At the the study of a defect (r2SCAN, against HSE06's band edges) level, H at an interstitial site in cubic AgAl5S8 [P4332] shows a mid-gap defect formation energy in the most favourable chemical-potential limit of 1.54 eV. At the DFT (r2SCAN) level, cubic CoCuAl2 [Fm-3m] shows a formation energy of -0.34 eV per atom. At the hybrid DFT (HSE06) level, monoclinic Au2SiO3 [C2/c] shows a theoretical Eg^dir of 2.58 eV and a theoretical band-gap energy (incl. SOC) of 2.43 eV. According to DFT (r2SCAN), Al4Si2C5 [P21/c] has a density ρ of 3.08 g/cm3, a signed distance to the hull of all other phases (positive above) of 26 meV atom⁻¹ and a cohesive energy of 5.84 eV per atom. According to DFT (r2SCAN), cubic Pd8H7 [Fm-3m] has a signed distance to the hull of all other phases (positive above) of 45 meV atom⁻¹ and a DOS at the Fermi level of 0.23 per eV per atom. At the DFT (r2SCAN) level, NaCuO2 [C2/m] shows an average volume per atom of 11.4 Å3/atom. As measured, it has a volume of 11.45 Å³/atom (diffraction). According to hybrid DFT (HSE06), Ti8SnGe16O47 [P1] has a magnetic moment of 0.00 Bohr magnetons per atom. At the DFT (r2SCAN) level, monoclinic Ag2Se [P21/c] shows a magnetic moment of 0.00 Bohr magnetons per atom. At the DFT (r2SCAN) level, cubic NbTcOsAl [F-43m] shows a magnetic moment of 0.00 Bohr magnetons per atom. At the r2SCANh level, tetragonal Cu16Zn7SnGe8S32 [P-4] shows a theoretical bandgap of 1.28 eV. At the r2SCAN+rVV10 level, HfW2O8 [P-31c] shows a theoretical bandgap of 4.02 eV. At the the study of doping limits (r2SCAN+rVV10, against HSE06's band edges) level, Sr4As2O [I4/mmm] shows an n-type Fermi-level pinning position below the conduction band edge of -0.46 eV and a p-type pinning level E_pin − E_VBM of -0.21 eV.